DFT results

With r²SCAN, we obtain for NbHfSi (Ima2) an electrical resistivity at 300 K of 30.1 μΩ-cm.

In the lab, unstrained Ni2LaP2 (I4/mmm) shows a resistivity of 152 μΩ cm (polycrystal, 300 K, four-probe ac). Calculations on Ni2LaP2 (I4/mmm) (+2% biaxial strain in the (001) plane) with PBEsol yield an electrical resistivity at 300 K of 29.1 μΩ-cm.

Calculations on Ni2TiLaGe2 (P-3m1) with PBEsol yield an electrical resistivity at 300 K of 40.4 μΩ-cm.

With PBEsol, we obtain for Al2Ir3Ta (P4/mmm) an electrical resistivity at 300 K of 5.6 μΩ-cm.

Calculations on Al6IrSi2 (P-62m) with r²SCAN yield an electrical resistivity at 300 K of 13.7 μΩ-cm.

With r²SCAN, we obtain for V3AlC2 (P63/mmc) an electrical resistivity at 300 K of 24.3 μΩ-cm.

Calculations on Zn2AuSrGe (I4mm) with r²SCAN yield an electrical resistivity at 300 K of 14.3 μΩ-cm.

Calculations on TiNiSi (P4/nmm) (on the lattice of ZrNiSi) with r²SCAN yield an electrical resistivity at 300 K of 54.9 μΩ-cm.